1. AlB2-type hafnium diboride: r²SCAN plasma frequency 4.86 eV, rms Fermi velocity 10.3 ×10⁵ m/s, resistivity times mean free path 21.9 ×10⁻¹⁶ Ω m², lowest plasma frequency 4.72 eV, highest plasma frequency 4.92 eV, resistivity times mean free path along best axis 21.3 ×10⁻¹⁶ Ω m²
2. Cr3Sn2Se6 (space group C2/m): r²SCAN mean Bader basin volume (Cr) 11.6 Å³, mean Bader basin volume (Sn) 22.8 Å³, mean Bader basin volume (Se) 29.1 Å³
3. RbInNpCl6 (space group P42nm): r2SCAN+rVV10 effective density of valence states at 300 K 1.1e+20 per cm³, distance to the next valence band of its spin 0.08 eV, distance to the valence top of the other spin 0.19 eV
4. Ag2Au6Zn3 (space group C2/m): r²SCAN reflectance (450 nm) 59 %, reflectance (550 nm) 77 %, reflectance (633 nm) 86 %, reflectance (650 nm) 87 %
5. Hf2CuGa3 (space group Cm): r²SCAN electrons per atom (filled shells, Hf 5d) 3.1, band centre from the Fermi level (filled shells, Hf 5d) -2.28 eV, electrons per atom (filled shells, Cu 3d) 9.6, band centre from the Fermi level (filled shells, Cu 3d) -3.70 eV, electrons per atom (filled shells, Ga 4s) 1.0, band centre from the Fermi level (filled shells, Ga 4s) -7.39 eV
6. YCo3P2 (space group C2/m): r²SCAN mean Bader basin volume (Y) 13.2 Å³, mean Bader basin volume (Co) 11.2 Å³, mean Bader basin volume (P) 15.2 Å³
7. Co2MnPaO6 (space group P1): r2SCAN+U energy above hull 80 meV/atom, density 7.04 g/cm³, formation energy with spin-orbit coupling -2.334 eV/atom
8. La4SnSbO (space group Cmcm): r2SCAN+rVV10 mean Bader basin volume (La) 25.6 Å³, mean Bader basin volume (Sn) 44.4 Å³, mean Bader basin volume (Sb) 44.5 Å³, mean Bader basin volume (O) 12.8 Å³
9. Ti2RuIr (space group P4/mmm): r²SCAN permittivity at 633 nm (ε1) 18, permittivity at 633 nm (ε2) 24
10. C6I2F4 (space group P21/c): r2SCAN+rVV10 volume 16.6 Å³ per atom [expt.: volume = 17.39 Å³/atom (180 K, diffraction)]
11. Y4FeGa12 (space group Im-3m): r²SCAN bulk modulus 82 GPa
12. CaMg5Pd2 (space group Immm): r²SCAN volume 21.9 Å³ per atom
13. Ba6Ga2NF (space group Fm-3m): r2SCAN+rVV10 nearest neighbours (Ba–N) 2.65 Å, nearest neighbours (Ba–F) 2.81 Å, nearest neighbours (Ba–Ga) 3.87 Å
14. HfIrGe (space group Pnma): r²SCAN colour CIELAB (L*) 76, colour CIELAB (a*) 1, colour CIELAB (b*) 5, colour CIELAB (C*) 5
15. HfZr2Au (space group P4mm): r²SCAN resistivity times mean free path along worst axis 31.0 ×10⁻¹⁶ Ω m²
16. C15H14O5S (space group P-1): r2SCAN+rVV10 shifted to the HSE06 gap onset of direct absorption at 1 per μm 3.77 eV, calculated onset above band gap 0.22 eV, onset of direct absorption at 10 per μm 3.82 eV, direct absorption at 589 nm 0.00 per μm, efficiency of an ideal solar cell 0.5 μm thick by direct absorption 0.4 %